First-principles data

We ran DD-r2SCANH with spin-orbit coupling on Rb3TaS4 (I-43m) and found that its computed E_gap is 4.79 eV. When Pt2Te3 (P21/m, no. 11) is calculated with r2SCAN+D4, the average volume per atom is 23.6 Å3/atom. As measured, Pt2Te3 (R-3m) has a volume of 23.54 Å³/atom (diffraction). When MgZn2-type ZrOs2 is calculated with PBE, the compression modulus is 264 GPa. When Lu2Ni2Al (Immm) is calculated with r²SCAN, the mass per unit volume is 9.39 g/cm^3, the E_hull (compound itself excluded from the hull) is -14 meV/atom, the E_coh is 4.89 eV atom⁻¹ and the DOS(E_F) is 0.53 per eV per atom. We ran r2SCAN+rVV10 on NaBiS2 (C2/c) and found that its ΔH_f is -0.87 eV atom⁻¹. When Li3Rh3Bi4 (Fm-3m) is calculated with HSE06, the computed minimum direct band gap is 0.31 eV. We ran r2SCAN0 on LiBeCl3 (C2/m) and found that its computed minimum direct band gap is 8.83 eV, its mass per unit volume is 1.95 g/cm^3 and its E_hull (compound itself excluded from the hull) is 30 meV/atom. We ran r²SCAN on TiTcS2Br2 (Imm2, no. 44) and found that its mass per unit volume is 4.85 g/cm^3, its E_hull (compound itself excluded from the hull) is 37 meV/atom and its E_coh is 4.41 eV atom⁻¹. When LiAlGeO4 (Imma, no. 74) is calculated with r²SCAN, the compression modulus is 164 GPa. When Rb2SiBrF5 (I4mm, no. 107) is calculated with r2SCAN+rVV10, the average volume per atom is 18.6 Å3/atom. When NaCl-type cerium phosphide is calculated with PBE, the average volume per atom is 24.5 Å3/atom. In the lab, CeP (Fm-3m) shows a volume of 25.63 Å³/atom (diffraction). When TlSnF3 (P21, no. 4) is calculated with r2SCAN+rVV10, the mass per unit volume is 6.85 g/cm^3 and the E_coh is 3.94 eV atom⁻¹. When cesium lead chloride (I4/mcm, no. 140) is calculated with r2SCAN+rVV10, the mass per unit volume is 4.28 g/cm^3, the E_hull (compound itself excluded from the hull) is 12 meV/atom and the E_coh is 3.39 eV atom⁻¹. As measured, CsPbCl3 (cubic perovskite, Pm-3m) has a density of 4.168 g/cm³ (323 K, X-ray density). When MnRuAs (P-62m) is calculated with r2SCAN+rVV10, the compression modulus is 178 GPa. When ordered Hg0.5Cd0.5Te (Cmmm, no. 65) is calculated with r2SCAN+rVV10, the mass per unit volume is 6.45 g/cm^3, the E_hull (compound itself excluded from the hull) is 62 meV/atom and the E_coh is 2.05 eV atom⁻¹. When CsInSe2 (C2/c, no. 15) is calculated with PBE, the computed E_gap is 2.02 eV. Measurements on CsInSe2 (phase not stated) find a band gap of 2.81 eV. When Au2BrCl (Cmm2) is calculated with r2SCAN+rVV10, the average volume per atom is 26.0 Å3/atom. We ran r²SCAN on Ba6Zn5Ga5Si2 (P-6m2) and found that its mass per unit volume is 5.11 g/cm^3, its E_hull (compound itself excluded from the hull) is 22 meV/atom, its E_coh is 2.83 eV atom⁻¹ and its DOS(E_F) is 0.40 per eV per atom. When RaBa2ScS4F (I4/mcm, no. 140) is calculated with r²SCAN, the magnetic moment per atom is 0.00 Bohr magnetons per atom. When LiMn2O3 (Immm) (double counting: following, kelvin: 600) is calculated with PBEsol+DMFT at 600 K, paramagnetic, the paramagnetic DMFT band gap is 0.0 eV, the largest dynamically screened local magnetic moment along a single axis in the paramagnetic phase (DMFT) is 4.3 μB and the highest DMFT-calculated instantaneous local moment along the quantization axis is 4.42 μB. When NiFeO(AsO4) (Imma, no. 74) is calculated with r²SCAN, the ΔH_f is -1.38 eV atom⁻¹. We ran r²SCAN on Sr3SiO3 (I-42m, no. 121) and found that its mass per unit volume is 4.35 g/cm^3, its E_hull (compound itself excluded from the hull) is 57 meV/atom and its E_coh is 5.22 eV atom⁻¹. We ran r2SCAN+rVV10 on KGaGe (P63/mmc) and found that its mass per unit volume is 3.67 g/cm^3, its E_hull (compound itself excluded from the hull) is -55 meV/atom and its E_coh is 2.96 eV atom⁻¹. We ran r2SCAN+rVV10 on cubic perovskite cesium magnesium chloride and found that its magnetic moment per atom is 0.00 Bohr magnetons per atom. We ran PBE on PbNiF8 (P-1, no. 2) (non-spin-polarized) and found that its average volume per atom is 15.2 Å3/atom. We ran r²SCAN on AuIn2 (Fmm2, no. 42) and found that its mass per unit volume is 9.35 g/cm^3, its E_coh is 2.92 eV atom⁻¹ and its DOS(E_F) is 0.274 per eV per atom. Measurements on AuIn2 (Fm-3m) find a density of 10.3 g/cm³. When Cs2LiBS3 (Pc, no. 7) is calculated with PBE, the mass per unit volume is 2.40 g/cm^3, the E_hull (compound itself excluded from the hull) is 26 meV/atom and the E_coh is 3.70 eV atom⁻¹. When potassium chromium trifluoride (Fmmm, no. 69) is calculated with r2SCAN+U, the maximum on-site magnetic moment is 3.12 μB, the spontaneous magnetization is 0.00 T and the energy by which FM order is favored over the best competing order is -19 meV per magnetic atom. Experimentally, KCrF3 (monoclinic perovskite (I112/m), C2/m) has an ordered moment of 3.34 μB (for Cr, 10 K, neutron powder diffraction). When chromium carbodiimide (C2/m, no. 12) is calculated with r2SCAN+rVV10, the maximum on-site magnetic moment is 2.46 μB, the spontaneous magnetization is 0.00 T and the energy by which FM order is favored over the best competing order is -13 meV per magnetic atom. When LiGaSn (P63mc, no. 186) is calculated with r²SCAN, the computed E_gap is 0.00 eV. When NaCl-type barium sulfide is calculated with r²SCAN, the optical dielectric constant calculated with r2SCAN is 4.46. In experiments on it, the electronic permittivity is 4.5 (rock-salt). We ran PBE on strontium metatantalate (Aea2, no. 41) and found that its mass per unit volume is 7.26 g/cm^3, its E_hull (compound itself excluded from the hull) is 36 meV/atom and its E_coh is 7.06 eV atom⁻¹.